Computed values

crystal; symmetry; system; functional; remark; result; measured
Y2CNIBr; -; sheet; PBE; -; density of states within about 0.2 eV of the Fermi level 0.180 states/eV per atom; -
CoTi; Pm-3m, no. 221; -; PBEsol; -; bulk modulus 178 GPa; bulk modulus = 154 GPa
CuZr; Cm, no. 8; ε_biax = +1% in the (100) plane; PBE; -; density of states within about 0.2 eV of the Fermi level 1.055 states/eV per atom; -
Sr2ZrTiO6; P4mm; at 6 GPa; PBEsol; -; mean electron effective mass 0.59 m_e; -
cubic tungsten trioxide; -; -; GW (G0W0 from PBEsol); -; computed smallest direct gap 2.224 eV; WO3 (P21/c): smallest direct gap = 3.5 eV (direct optical gap, photoelectrochemical)
In2AlP2As; Cm; -2% uniaxial strain along [010]; PBEsol; -; "longest distance from Al to its first shell of neighbours 2.452 Å; mean transverse strain 0.554 %"; -
TiSnS4; Cm, no. 8; ε_biax = -3% in the (100) plane; r2SCAN+D3(BJ); -; volume 20.5 Å³/atom; -
HfWC; P3m1, no. 156; -; r²SCAN; without LO-TO splitting; highest zone-center phonon frequency 651 cm-1; -
ZrTiV2O8; C222, no. 21; uniaxial strain ∥ [100]: -0.5%; PBEsol; -; "lattice constant a 5.329 Å; lattice constant b 9.767 Å; lattice constant c 5.377 Å; density 4.379 g/cm³; mean distance to the nearest neighbour 1.916 Å; shortest distance from V to its first shell of neighbours 1.908 Å"; -
SnSSe; Cm, no. 8; uniaxial strain ∥ [010]: +1%; PBE+D3(BJ); -; "lattice constant a 24.46 Å; lattice constant b 3.791 Å; lattice constant c 6.483 Å; density 5.265 g/cm³; mean distance to the nearest neighbour 2.633 Å; shortest distance from Sn to its first shell of neighbours 2.586 Å"; -
WMoSeTe3; P3m1, no. 156; ε_biax = -1% in the (0001) plane; GW (G0W0 from PBEsol); -; computed band gap 1.02 eV; -
Si2CGe; I-42d, no. 122; -; GW (G0W0 from PBE); -; computed band gap 1.04 eV; -